Calculated properties

r2SCAN+U run on CuMn(CO3)2 in C2/m finished: largest atomic moment = 4.20 μB, magnetisation = 0.40 T, lead of parallel spins over the best other order = -50 meV per magnetic atom
r2SCAN+rVV10 run on La2TiWS6 in P21/m (remark: the magnetic order is undecided) finished: largest atomic moment = 0.64 μB, magnetisation = 0.05 T, size of the spin polarisation at Fermi level = 36 %
DFT (r2SCAN) run on Cu1 S4 V2 in Fd-3m, no. 227 finished: largest atomic moment = 1.47 μB, magnetisation = 0.29 T, size of the spin polarisation at Fermi level = 99 %, lead of parallel spins over the best other order = 13 meV per magnetic atom
r2SCAN+rVV10 run on MnC6O2N10H8 in Aea2, no. 41 finished: largest atomic moment = 4.16 μB, magnetisation = 0.00 T, lead of parallel spins over the best other order = -5 meV per magnetic atom
DFT (r2SCAN) run on As1 Ni3 Ti2 Zr1 in P4/nmm, no. 129 (remark: the magnetic order is undecided) finished: largest atomic moment = 0.48 μB, magnetisation = 0.00 T, size of the spin polarisation at Fermi level = 0.00 %, lead of parallel spins over the best other order = -1 meV per magnetic atom
r2SCAN+rVV10 run on B1 Bi1 Cr1 P1 Te6 in R3, no. 146 finished: largest atomic moment = 3.09 μB, magnetisation = 0.12 T, lead of parallel spins over the best other order = 6 meV per magnetic atom
DFT (r2SCAN) run on Er2 Fe17 H1 in R-3m, no. 166 (remark: 4f moments left out) finished: largest atomic moment = 2.90 μB, magnetisation = 1.95 T, size of the spin polarisation at Fermi level = 49 %, lead of parallel spins over the best other order = 142 meV per magnetic atom
r2SCAN+rVV10 run on Mn2TeCl2 in Ibam finished: largest atomic moment = 4.19 μB, magnetisation = 0.00 T, lead of parallel spins over the best other order = -91 meV per magnetic atom
DFT (r2SCAN) run on Cr3BeP2 in Pmc21 finished: largest atomic moment = 2.80 μB, magnetisation = 0.00 T, size of the spin polarisation at Fermi level = 0.00 %
DFT (r2SCAN) run on NaSrNbVO6 in I4122 finished: largest atomic moment = 0.98 μB, magnetisation = 0.10 T, size of the spin polarisation at Fermi level = 100 %, lead of parallel spins over the best other order = 6 meV per magnetic atom
r2SCAN+rVV10 run on As2 Ba2 Mn2 Se6 Te6 Zn11 in P2221, no. 17 finished: largest atomic moment = 3.92 μB, magnetisation = 0.00 T, lead of parallel spins over the best other order = -461 meV per magnetic atom
DFT (r2SCAN) run on La2Th2Pu in R-3m finished: largest atomic moment = 5.92 μB, magnetisation = 0.47 T, size of the spin polarisation at Fermi level = 28 %, lead of parallel spins over the best other order = 45 meV per magnetic atom
r2SCAN+U+rVV10 run on Ni1 O5 Sn2 in P21/c, no. 14 finished: largest atomic moment = 1.64 μB, magnetisation = 0.00 T, lead of parallel spins over the best other order = -64 meV per magnetic atom
hybrid DFT (HSE06) run on NiMnAl2O6 in R3 (remark: the magnetic order is undecided) finished: largest atomic moment = 2.65 μB, magnetisation = 0.13 T
r2SCAN+rVV10 run on Nb1 O5 Ru1 in P2/c, no. 13 finished: largest atomic moment = 1.05 μB, magnetisation = 0.00 T
DFT (r2SCAN) run on Pt3 Ru2 V5 in C2/m, no. 12 finished: largest atomic moment = 0.74 μB, magnetisation = 0.00 T, size of the spin polarisation at Fermi level = 0.00 %, lead of parallel spins over the best other order = -10 meV per magnetic atom
DFT (r2SCAN) run on Ba4 Co1 Fe1 N4 in P21/m, no. 11 finished: largest atomic moment = 1.61 μB, magnetisation = 0.00 T
DFT (r2SCAN) run on Al1 B2 Fe1 Rh4 Ti2 in P4/mbm, no. 127 (remark: the magnetic order is undecided) finished: largest atomic moment = 0.89 μB, magnetisation = 0.03 T, size of the spin polarisation at Fermi level = 32 %, lead of parallel spins over the best other order = 2.4 meV per magnetic atom
r2SCAN+U run on Fe1 Hf1 Ni1 O5 in P21/c, no. 14 finished: largest atomic moment = 3.83 μB, magnetisation = 0.00 T, lead of parallel spins over the best other order = -62 meV per magnetic atom
r2SCAN+U+rVV10 run on Cl6 Co1 Th1 in P21/c, no. 14 finished: largest atomic moment = 2.59 μB, magnetisation = 0.00 T, lead of parallel spins over the best other order = -10 meV per magnetic atom
r2SCAN+U run on FeTiB2O6 in Immm finished: largest atomic moment = 3.51 μB, magnetisation = 0.00 T, lead of parallel spins over the best other order = -7 meV per magnetic atom
r2SCAN+rVV10 run on Hf1 Mo1 Se6 Ta1 in P63/m, no. 176 finished: largest atomic moment = 1.23 μB, magnetisation = 0.00 T, lead of parallel spins over the best other order = -57 meV per magnetic atom
DFT (r2SCAN) run on Cu1 F2 Mg1 O1 in P1, no. 1 finished: largest atomic moment = 0.61 μB, magnetisation = 0.00 T, lead of parallel spins over the best other order = -47 meV per magnetic atom
r2SCAN+rVV10 run on Fe1 Li1 Se2 in P1, no. 1 finished: largest atomic moment = 3.49 μB, magnetisation = 0.00 T, lead of parallel spins over the best other order = -415 meV per magnetic atom
r2SCAN+U run on Cu1 La1 Mn1 O6 Sr1 in R3, no. 146 finished: largest atomic moment = 2.59 μB, magnetisation = 0.00 T, lead of parallel spins over the best other order = -15 meV per magnetic atom
DFT (r2SCAN) run on O6 U2 Zn1 in P321, no. 150 finished: largest atomic moment = 0.92 μB, magnetisation = 0.00 T, lead of parallel spins over the best other order = -6 meV per magnetic atom
DFT (r2SCAN) run on Nb3 U1 in R-3m, no. 166 (remark: the magnetic order is undecided) finished: largest atomic moment = 0.45 μB, magnetisation = 0.08 T, size of the spin polarisation at Fermi level = 1 %, lead of parallel spins over the best other order = 1 meV per magnetic atom
DFT (r2SCAN) run on Ca7 La2 O9 Y2 in I4/mmm, no. 139 finished: largest atomic moment = 0.14 μB, magnetisation = 0.05 T, size of the spin polarisation at Fermi level = 53 %, lead of parallel spins over the best other order = 11 meV per magnetic atom
r2SCAN+U run on Mn1 Na1 O2 in I-42d, no. 122 finished: largest atomic moment = 3.15 μB, magnetisation = 0.00 T, lead of parallel spins over the best other order = -44 meV per magnetic atom [expt.: Mn1 Na1 O2 (C2/m): ordered moment = 2.92 μB (for Mn, neutron powder diffraction)]
DFT (r2SCAN) run on Ba1 Co3 Sc1 in C2/m, no. 12 (remark: the magnetic order is undecided) finished: largest atomic moment = 1.82 μB, magnetisation = 0.37 T, size of the spin polarisation at Fermi level = 34 %, lead of parallel spins over the best other order = 2 meV per magnetic atom
r2SCAN+U run on Cr1 Fe2 Ga1 O6 in Cm, no. 8 finished: largest atomic moment = 3.97 μB, magnetisation = 0.00 T, lead of parallel spins over the best other order = -123 meV per magnetic atom
r2SCAN+U run on Cu2 Ni3 O5 in C2/m, no. 12 finished: largest atomic moment = 1.65 μB, magnetisation = 0.00 T, lead of parallel spins over the best other order = -60 meV per magnetic atom